DFT results

We ran r2SCAN meta-GGA on quadruple perovskite LaMn$_{3}$Cr$_{4}$O$_{12}$ and found that its largest atomic moment is 3.29 μB, its magnetisation is 0.00 T and its lead of parallel spins over the best other order is -18 meV per magnetic atom.
We ran r2SCAN+U on CuFeSc$_{2}$O$_{6}$ in Cm and found that its largest atomic moment is 3.97 μB, its magnetisation is 0.00 T and its lead of parallel spins over the best other order is -32 meV per magnetic atom.
When MgFeCu$_{2}$ in I$\bar{4}$m2 is calculated with r2SCAN meta-GGA, the largest atomic moment is 2.90 μB, the magnetisation is 0.00 T, the size of the spin polarisation at Fermi level is 0.00 % and the lead of parallel spins over the best other order is -11 meV per magnetic atom.
When CrF3 (rhombohedral VF3 type, R-3c) is measured, the ordered moment is 3 μB (for Cr, neutron diffraction). We ran r2SCAN+U on CrF$_{3}$ in R$\bar{3}$c and found that its largest atomic moment is 2.41 μB, its magnetisation is 0.00 T and its lead of parallel spins over the best other order is -20 meV per magnetic atom.
When Ba2GdRuO5N in I4mm is calculated with r2SCAN meta-GGA (remark: the magnetic order is undecided), the largest atomic moment is 6.77 μB, the magnetisation is 0.00 T and the lead of parallel spins over the best other order is -1 meV per magnetic atom.
We ran r2SCAN meta-GGA on BaAu$_{2}$NbS$_{4}$ in Cm and found that its largest atomic moment is 0.32 μB, its magnetisation is 0.01 T and its size of the spin polarisation at Fermi level is 27 %.
We ran r2SCAN meta-GGA on Co$_{4}$Si$_{3}$ in P2$_{1}$/m and found that its largest atomic moment is 1.15 μB, its magnetisation is 0.47 T, its size of the spin polarisation at Fermi level is 37 % and its lead of parallel spins over the best other order is 10 meV per magnetic atom.
We ran r2SCAN meta-GGA on Hf$_{2}$VMn$_{3}$ in P6$_{3}$/mmc and found that its largest atomic moment is 2.58 μB, its magnetisation is 0.46 T and its size of the spin polarisation at Fermi level is 12 %.
We ran r2SCAN+U on Fe$_{3}$OF$_{7}$ in P2/m and found that its largest atomic moment is 4.04 μB, its magnetisation is 0.00 T and its lead of parallel spins over the best other order is -156 meV per magnetic atom.
When K$_{2}$Cu$_{3}$Ni$_{2}$F$_{15}$ in R$\bar{3}$m is calculated with r2SCAN+U, the largest atomic moment is 1.55 μB and the magnetisation is 0.00 T.
We ran r2SCAN meta-GGA on Tl2MnF6 in F-43m and found that its largest atomic moment is 3.92 μB, its magnetisation is 0.00 T and its lead of parallel spins over the best other order is -90.1 meV per magnetic atom.
When LaNdAcMnPO$_{3}$Te in P4/nmm is calculated with HSE06 hybrid DFT (remark: 4f moments left out), the largest atomic moment is 4.12 μB, the magnetisation is 0.00 T and the lead of parallel spins over the best other order is -415 meV per magnetic atom.
Measurements on Nd3Co11B4 (P6/mmm) find an ordered moment of 1.7 μB (for Nd, 2 K, 2e site, neutron diffraction) and a saturation moment per atom of 0.6778 μB (experimental value quoted from Kowalczyk and Jezierski). We ran r2SCAN meta-GGA on Nd$_{3}$Co$_{11}$B$_{4}$ in P6/mmm (remark: 4f moments left out) and found that its largest atomic moment is 1.97 μB, its magnetisation is 0.52 T, its size of the spin polarisation at Fermi level is 62 % and its lead of parallel spins over the best other order is 5 meV per magnetic atom.
We ran r2SCAN meta-GGA on MgFe$_{7}$V$_{4}$O$_{16}$ in P2/m and found that its largest atomic moment is 3.70 μB, its magnetisation is 0.23 T, its size of the spin polarisation at Fermi level is 23 % and its lead of parallel spins over the best other order is -229 meV per magnetic atom.
We ran r2SCAN meta-GGA on LuMoO$_{3}$ in Cmcm (remark: the magnetic order is undecided) and found that its largest atomic moment is 0.19 μB, its magnetisation is 0.00 T and its lead of parallel spins over the best other order is -2 meV per magnetic atom.
We ran r2SCAN meta-GGA on MnIr3 in Pm-3m and found that its largest atomic moment is 3.41 μB, its magnetisation is 0.00 T, its size of the spin polarisation at Fermi level is 0.00 % and its lead of parallel spins over the best other order is -40 meV per magnetic atom.